Simulation summary

DFT (PBEsol) predicts that TiMoS4 (space group Cm, #8) has a density of states within about 0.2 eV of the Fermi level of 0.577 states/eV per atom.
DFT (PBE) gives the B33 ZrNi(001) surface (6.1 Å thick film) a surface energy of 1.90 J/m2.
PET-OMAD-S+D3(BJ) (machine-learned potential) predicts that a neutral Se-on-S antisite (site 2 of 3) in W2S3Se (space group P3m1) (24-atom cell, from the pure elements) has a formation energy of 0.69 eV.
Experiment gives Al2O3 (C2/m) a band gap of 7.4 eV (θ). HSE06 hybrid DFT gives θ-Al2O3 a calculated band gap of 6.33 eV.
MACE-MPA-0 (machine-learned potential) predicts that a neutral As vacancy in Al2SbAs (space group P-4m2) (32-atom cell, from the pure elements) has a formation energy of 3.22 eV.
In the lab, Fe (δ, Im-3m) shows a mean surface energy of 2.08 J/m² (at the melting point). DFT (PBE) gives the Fe(001) surface (space group Fm-3m, #225) (13.6 Å thick film) (remark: doubtful: it includes the strain energy of another functional's geometry) a surface energy of 3.68 J/m2.
Measurements on ZrO2 (P21/c) find a volume of 11.74 Å³/atom (diffraction). SevenNet-l3i5 (machine-learned potential) predicts that rutile-type ZrO2 has a volume of 13.3 Å³/atom.
r2SCAN meta-GGA predicts that an arsenic atom occupying an aluminum lattice site in CsCl-type RuAl (1 out of 16) has a substitution energy of 0.57 eV.
DFT (PBEsol) predicts that Ga6AsP3Sb2 (space group P1, #1) has a volume of 23.0 Å³/atom.
DFT (PBEsol) gives the (001) surface of Cu5Zn2 (space group C2/m) (17.5 Å film) a surface energy of 1.78 J/m2.
DFT (PBEsol) predicts that NaLiAl2O4 (space group C2/m) has a lattice constant a of 10.23 Å, a lattice constant b of 2.844 Å, a lattice constant c of 4.937 Å, a density of 3.462 g/cm³, a mean distance to the nearest neighbour of 1.988 Å and a β of the conventional cell of 98.95 °.
PET-OMAD-S+D3(BJ) (machine-learned potential) predicts that CdZnBr4 (space group C2/m, #12) has a lowest optical phonon at the zone centre (negative if imaginary) of 53.59 cm⁻¹.
DFT-LDA predicts that a neutral palladium vacancy in CaPd2P2 (space group I4/mmm, #139) (relative to the pure elements, supercell of 25 atoms) (remark: doubtful: it includes the strain energy of another functional's geometry) has a formation energy of 1.32 eV.
DFT-LDA gives a slab model of the (110) surface of GaSb (thickness ≈ 9 Å, N substituted for the outermost Sb) a mean distance to the nearest neighbour of 2.168 Å, a height between the outermost atoms of 4.885 Å and a distance from a replaced site to the nearest atom of the rest of the film of 1.891 Å.
r2SCAN meta-GGA predicts that Fe substituting for Ni in ilmenite NiTiO3 (space group R-3) (25% Fe) (remark: not the ground state) has a lattice constant a of 5.044 Å, a lattice constant c of 13.73 Å, a mean distance from the doped site to its 6 nearest neighbours of 2.087 Å and a change in volume per atom of 0.782 %.
DFT (PBEsol) predicts that a neutral H interstitial in TiSb2 (space group I4/mcm) (24-atom cell, Sb-rich) has a formation energy of 0.85 eV.